Task: estimate the r2SCAN+U+rVV10 result for monoclinic CsCoScCl6 (space group C2, No. 5).
Answer: volume 30.6 Å³/atom

Task: estimate the r2SCAN+U+rVV10 result for triclinic PbMnGe2Cl8 (space group P-1, No. 2).
Answer: volume 26.9 Å³/atom

Task: estimate the r2SCAN meta-GGA result for Ba4SmRu3O12 (space group Cm).
Answer: volume 14.8 Å³/atom

Task: estimate the r2SCAN meta-GGA result for TaMo6 (space group R-3).
Answer: volume 15.9 Å³/atom

Q: What does r2SCAN meta-GGA give for hexagonal Mg4RhIrGe2 (space group P-6m2, No. 187)?
A: The volume is 17.3 Å³/atom.

Q: What does r2SCAN+U give for monoclinic CeInSn2Br8 (space group P2/m, No. 10)?
A: The volume is 37.5 Å³/atom.

Task: estimate the r2SCAN meta-GGA result for orthorhombic Sc3CO2 (space group Immm, No. 71).
Answer: volume 11.6 Å³/atom

Task: estimate the r2SCAN+U result for monoclinic LiY2CrO6 (space group P21/c, No. 14).
Answer: volume 10.7 Å³/atom

Q: What does r2SCAN+rVV10 give for La6AlSe5 (space group C2/m)?
A: The volume is 29.0 Å³/atom.

Q: What does r2SCAN+rVV10 give for monoclinic Ba3Ca2Sb4 (space group C2/m, No. 12)?
A: The volume is 38.3 Å³/atom.

Task: estimate the r2SCAN meta-GGA result for tetragonal Hf4Ru5Al (space group P4/mmm, No. 123).
Answer: volume 16.2 Å³/atom

Q: What does r2SCAN meta-GGA give for LaNiIrSnP (space group P4/nmm)?
A: The volume is 18.7 Å³/atom.

Q: What does r2SCAN meta-GGA give for hexagonal InTaSe2 (space group P-6m2, No. 187)?
A: The volume is 23.1 Å³/atom.

Task: estimate the r2SCAN meta-GGA result for orthorhombic La6MgIn5 (space group Cmmm, No. 65).
Answer: volume 31.1 Å³/atom

Task: estimate the r2SCAN meta-GGA result for triclinic Rb2U3O8(IO3)4 (space group P-1, No. 2).
Answer: volume 17.3 Å³/atom
Measurements on it find a volume of 16.90 Å³/atom (diffraction).

Task: estimate the r2SCAN meta-GGA result for orthorhombic Ba3Sr2Mg (space group Cmmm, No. 65).
Answer: volume 54.8 Å³/atom

Task: estimate the r2SCAN meta-GGA result for tetragonal NiAu3 (space group P4/mmm, No. 123).
Answer: volume 15.7 Å³/atom

Q: What does r2SCAN+U give for rhombohedral CdCoF6 (space group R-3, No. 148)?
A: The volume is 12.5 Å³/atom.

Task: estimate the r2SCAN meta-GGA result for cubic MnTi4Se8 (space group F-43m, No. 216).
Answer: volume 22.7 Å³/atom

Q: What does r2SCAN meta-GGA give for orthorhombic AgZn6Ga5 (space group Pmmm, No. 47)?
A: The volume is 16.7 Å³/atom.

Q: What does r2SCAN+U give for rhombohedral K2Ni(CO3)2 (space group R-3m, No. 166)?
A: The volume is 11.9 Å³/atom.

Q: What does r2SCAN meta-GGA give for cubic holmium dihydride?
A: The volume is 11.3 Å³/atom.
In experiments on it, the volume is 11.48 Å³/atom (diffraction).

Task: estimate the r2SCAN meta-GGA result for trigonal V2Fe4Al3 (space group P-3m1, No. 164).
Answer: volume 12.4 Å³/atom

Q: What does r2SCAN+rVV10 give for monoclinic Sr2CuCl6 (space group P21/c, No. 14)?
A: The volume is 24.3 Å³/atom.

Q: What does r2SCAN meta-GGA give for orthorhombic Fe2Co5Ge (space group Pbam, No. 55)?
A: The volume is 11.4 Å³/atom.

Q: What does r2SCAN+rVV10 give for tetragonal BaHfSe2S (space group P4/mmm, No. 123)?
A: The volume is 26.9 Å³/atom.

Q: What does r2SCAN meta-GGA give for MgNiRuIn (space group F-43m)?
A: The volume is 15.0 Å³/atom.

Q: What does r2SCAN+rVV10 give for monoclinic C6H10N3O11P2Tb (space group C2/c, No. 15)?
A: The volume is 10.3 Å³/atom.
Experiment gives C6H10N3O11P2Tb (C2/c) a volume of 10.50 Å³/atom (103 K, diffraction).

Q: What does r2SCAN+rVV10 give for monoclinic RbMnPuSe3 (space group P21/m, No. 11)?
A: The volume is 30.8 Å³/atom.

Task: estimate the r2SCAN meta-GGA result for trigonal Rb3LiCr2O8 (space group P-3m1, No. 164).
Answer: volume 16.2 Å³/atom

Task: estimate the r2SCAN meta-GGA result for orthorhombic Sc3GaAl (space group Cmcm, No. 63).
Answer: volume 20.1 Å³/atom

Task: estimate the r2SCAN meta-GGA result for MgAgAs-type HoAuSn.
Answer: volume 24.6 Å³/atom
Experiment gives it a volume of 24.22 Å³/atom (diffraction).